First-principles data

Q: What does r²SCAN+U give for orthorhombic Li2Co2(SO4)3 (space group #60)?
A: The atomic volume is 12.1 Å³/atom.

Task: estimate the r²SCAN+U result for hexagonal Cu5NiSc6O13 (space group #187).
Answer: atomic volume 12.4 Å³/atom

Task: estimate the r2SCAN meta-GGA result for CaZrWN4 (space group Pnma).
Answer: atomic volume 14.9 Å³/atom

Task: estimate the r2SCAN meta-GGA result for body-centered cubic Tc.
Answer: atomic volume 14.4 Å³/atom
In the lab, Tc (P63/mmc) shows a volume of 14.30 Å³/atom (diffraction).

Q: What does r2SCAN meta-GGA give for triclinic Sr6(O2)7 (space group #2)?
A: The atomic volume is 14.7 Å³/atom.

Q: What does r²SCAN+rVV10 give for trigonal AuTaSe (space group #147)?
A: The atomic volume is 18.5 Å³/atom.

Task: estimate the r2SCAN meta-GGA result for TaSbAs (space group C2/m).
Answer: atomic volume 20.6 Å³/atom

Q: What does r2SCAN meta-GGA give for tetragonal HfAl (space group #123)?
A: The atomic volume is 18.6 Å³/atom.

Q: What does r2SCAN meta-GGA give for Cu2TiO5 (space group C2/c)?
A: The atomic volume is 10.0 Å³/atom.

Task: estimate the r²SCAN+U result for tetragonal CrNbO4 (space group #109).
Answer: atomic volume 10.9 Å³/atom

Q: What does r2SCAN meta-GGA give for cubic VRu4Si3 (space group #229)?
A: The atomic volume is 12.5 Å³/atom.

Q: What does r2SCAN meta-GGA give for monoclinic LaCu2Au4 (space group #7)?
A: The atomic volume is 18.4 Å³/atom.